Mg2PdAg in P4/mmm, (001) surface by DFT-r2SCAN -> specific surface energy 1.02 J/m²
Cu₂MgGeTe₄ in I4̄2m, #121 by r2SCAN+rVV10 -> volume per atom 28.0 A^3/atom
MnP-type ZrTe in Pnma, #62 by DFT-r2SCAN -> net spin moment 0.00 Bohr magnetons per atom
Ge32NSe31 in Pm-3m by DFT-r2SCAN -> net spin moment 0.00 Bohr magnetons per atom
LaMn₄Si₂ in Cmmm, #65 by DFT-r2SCAN -> calculated density 5.54 g/cm^3, formation energy ΔE_cp relative to the most competing phases 41 meV per atom, E_coh 4.15 eV per atom, density of states at the Fermi energy 0.53 per eV per atom
HfZrO₄ in P1̄, #2, start: r²SCAN by G₀W₀@r2SCAN -> lowest direct QP gap from one-shot GW starting from r2SCAN 5.86 eV, G₀W₀/r²SCAN gap difference E_g(direct) − E_g(fundamental) 0.06 eV
Ti₄CoBi₂(110) in I4/mcm, #140 by DFT-r2SCAN -> workfunction 4.77 eV
Ba3Ga3N5 in C2/c by r2SCAN+rVV10 -> bulk modulus K 89 GPa
Nd₄Rh₇Bi₆ in Im3̄m, #229 by DFT-r2SCAN -> calculated density 11.39 g/cm^3, formation energy ΔE_cp relative to the most competing phases -19 meV per atom, density of states at the Fermi energy 0.54 per eV per atom
MnCu5 in C2/m, (001) surface by DFT-r2SCAN (remark: on the MnCu2 side of (001), C next to Mn, H to Cu and Mn) -> CH₄ dissociation barrier relative to the adsorbed molecule at the r2SCAN level 1.17 eV, dissociative adsorption barrier of gas-phase CH₄ (r2SCAN) 1.103 eV, dissociative chemisorption energy of CH₄ with fragments on neighbouring sites at the r²SCAN level 0.53 eV, DFT-r2SCAN transition-state energy for bond cleavage in CH₄ 1.10 eV
β-SrSi₂ by DFT-r2SCAN -> enthalpy of formation -0.41 eV per atom [experiment: formation enthalpy = -120.9 kJ/mol (298 K, Knudsen effusion mass spectrometry and weight loss)]
cubic MgO₂, As replacing O (As_O) by the study of a defect (r2SCAN, against HSE06's band edges) -> energy of formation of the defect with the Fermi energy at the gap centre, in the growth limit that favours it 7.32 eV
AgCuHgGeS4 in I-4 by DFT-r2SCAN -> calculated density 5.55 g/cm^3, formation energy ΔE_cp relative to the most competing phases 6 meV per atom, E_coh 3.18 eV per atom
Li2C2H2N10·3H2O in P-1 by DD-r2SCANH -> DD-r²SCANH direct–fundamental gap difference E_g,dir − E_g 0.06 eV
Ga₅Ge(110) in Cmmm, #65 by DFT-r2SCAN (remark: perhaps lowered by a distortion) -> specific surface energy 0.35 J/m²
Hf₄ZrN₅ in I4/m, #87, single praseodymium impurity atom by DFT-r2SCAN -> ΔH_sol(Pr on Zr site) -0.34 eV, enthalpy of solution of Pr substituting for Zr at the solubility limit 1.19 eV, Pr_Zr defect relaxation volume ΔV_rel 9.0 Å³
Heusler Co₂TiSi by DFT-r2SCAN -> calculated density 6.91 g/cm^3, formation energy ΔE_cp relative to the most competing phases -99 meV per atom, E_coh 5.37 eV per atom, density of states at the Fermi energy 0.20 per eV per atom
Ba₃CoO₅ in I4/mcm, #140 by r2SCAN+U -> enthalpy of formation -2.40 eV per atom
Lu₂MnTiO₆ in P2₁/c, #14 by r2SCAN+U -> enthalpy of formation -3.38 eV per atom
LuNi in Pnma, #62 by DFT-r2SCAN -> net spin moment 0.00 Bohr magnetons per atom
Au₃SnP₇ in P2₁/m, #11 by DFT-r2SCAN -> net spin moment 0.00 Bohr magnetons per atom
HfNiSi2 in P4/nmm, (113) surface, no spin by DFT-r2SCAN -> workfunction 4.17 eV
Na2Sn(C2O4)2 in C2/c by DFT-r2SCAN -> bulk modulus K 27 GPa
KAlF₄(100) in P2₁/m, #11, atoms: as cut by band alignment in G0W0 (on r2SCAN's bands) -> G0W0 ionization potential 8.32 eV, G0W0 electron affinity -4.10 eV